DFT results

Task: estimate the WC result for Ta4V5 (P-3m1) (on the lattice of Ta4Nb5).
Answer: density of states within about 0.2 eV of the Fermi level 1.996 states/eV per atom and largest spin moment on one atom 0.001 μB

Q: What does DFT-PBEsol give for Ag7Al2 (P-3m1)?
A: The density of states within about 0.2 eV of the Fermi level is 0.278 states/eV per atom.

Q: What does DFT-PBEsol give for sodium hexafluoroiridate(IV) (Na2IrF6) (P-31m) (under biaxial strain of +1% in the (0001) plane)?
A: The density of states within about 0.2 eV of the Fermi level is 0.840 states/eV per atom, the spin polarisation near the Fermi level is -98.08 %, the largest spin moment on one atom is 0.554 μB, the energy relative to the unstrained cell is 0.487 meV/atom and the mean in-plane stress, positive in tension is 0.551 GPa.

Measurements on TiAu (Pmma) find an ordered moment of 0.15 μB (for Ti, at 2 K, by neutron diffraction, on a polycrystal).
Task: estimate the TASK result for B19 TiAu martensite (-0.75% [010] uniaxial strain).
Answer: density of states within about 0.2 eV of the Fermi level 0.673 states/eV per atom, mean Fermi velocity 4.425 10⁵ m/s, spin polarisation near the Fermi level 1.87 % and largest spin moment on one atom 1.181 μB

Task: estimate the MS0 result for ZrHfCrC (P-6m2) (lattice fixed to that of ZrWCrC).
Answer: density of states within about 0.2 eV of the Fermi level 0.797 states/eV per atom, spin polarisation near the Fermi level -17.41 % and largest spin moment on one atom 1.241 μB

Measurements on Ni0.5Pt0.5 (alloy, Fm-3m) at ambient pressure find an ordered moment of 0.28 μB (for Ni, magnetic diffuse neutron scattering).
Task: estimate the DFT-PBEsol result for NiPt (Pmma) (at 9 GPa).
Answer: density of states within about 0.2 eV of the Fermi level 1.612 states/eV per atom, mean Fermi velocity 2.391 10⁵ m/s, spin polarisation near the Fermi level -44.13 % and largest spin moment on one atom 0.630 μB

Q: What does DFT-r2SCAN give for Ti2Al2WRu3 (P4mm)?
A: The density of states within about 0.2 eV of the Fermi level is 0.604 states/eV per atom, the shear modulus (Hill average) is 85.48 GPa, the Young's modulus (Hill average) is 226.4 GPa, the elastic constant C11 is 337.6 GPa, the elastic constant C12 is 167.1 GPa and the elastic constant C13 is 165.1 GPa.

Task: estimate the DFT (LDA) result for Ti2Rh2ZnGa (C2/m).
Answer: density of states within about 0.2 eV of the Fermi level 0.612 states/eV per atom

Task: estimate the DFT (LDA) result for titanium disulfide (TiS2) (R-3m) (under an applied pressure of 3 GPa).
Answer: density of states within about 0.2 eV of the Fermi level 0.231 states/eV per atom and mean Fermi velocity 3.557 10⁵ m/s

Q: What does DFT (LDA) give for TaS2 (R-3m) (at 6 GPa)?
A: The density of states within about 0.2 eV of the Fermi level is 0.439 states/eV per atom and the mean Fermi velocity is 5.945 10⁵ m/s.

Task: estimate the mBEEF result for PtNi3Cu3Al (R3m).
Answer: density of states within about 0.2 eV of the Fermi level 0.547 states/eV per atom

Task: estimate the GAM result for HfV3Ga2C2 (P3m1).
Answer: density of states within about 0.2 eV of the Fermi level 0.549 states/eV per atom